Computed values

NiSi (space group Cmmm, No. 65), on the lattice of TiSi | GGA-PBEsol (remark: without LO-TO splitting) | maximum zone-center phonon frequency (no LO-TO splitting): 69 cm-1 [experiment: NiSi (Pnma): highest zone-centre phonon 398 cm⁻¹ (film, Raman scattering at room temperature)]
SnHfO4 (space group Cmmm, No. 65), +2% uniaxial strain along [100] | GGA-PBE (remark: without LO-TO splitting) | maximum zone-center phonon frequency (no LO-TO splitting): 723 cm-1
TiBaSe3 (space group Amm2, No. 38) | MACE-MPA-0 (machine-learned potential) (remark: without LO-TO splitting) | maximum zone-center phonon frequency (no LO-TO splitting): 262 cm-1
Ta2NaRbO6 (space group P4/mmm, No. 123) | GGA-PBE (remark: without LO-TO splitting) | maximum zone-center phonon frequency (no LO-TO splitting): 831 cm-1
K2ClBr (space group R-3m, No. 166) | DFT-LDA (remark: without LO-TO splitting) | maximum zone-center phonon frequency (no LO-TO splitting): 161 cm-1
Si5Ge3 (space group P-43m), at 0.5 GPa | PBE+D2 (remark: without LO-TO splitting) | maximum zone-center phonon frequency (no LO-TO splitting): 482 cm-1
NiAs-type TiS, +2.25% biaxial strain in the (0001) plane, other dimensions held | r2SCAN meta-GGA (remark: without LO-TO splitting) | maximum zone-center phonon frequency (no LO-TO splitting): 326 cm-1
Sn2ZnMgO6 (space group R3, No. 146) | GGA-PBE (remark: without LO-TO splitting) | maximum zone-center phonon frequency (no LO-TO splitting): 590 cm-1
W2Ta2C3N (space group Fmm2, No. 42) | MACE-MPA-0 (machine-learned potential) (remark: without LO-TO splitting) | maximum zone-center phonon frequency (no LO-TO splitting): 597 cm-1
Ga4TeSe2S (space group Cm, No. 8) | PET-OMat-S (machine-learned potential) (remark: without LO-TO splitting) | maximum zone-center phonon frequency (no LO-TO splitting): 326 cm-1
FeMn2Sb (space group F-43m, No. 216) | MACE-MPA-0 (machine-learned potential) (remark: without LO-TO splitting) | maximum zone-center phonon frequency (no LO-TO splitting): 202 cm-1
SnMg2SiO6 (space group R3, No. 146) | SevenNet-0 (machine-learned potential) (remark: without LO-TO splitting) | maximum zone-center phonon frequency (no LO-TO splitting): 675 cm-1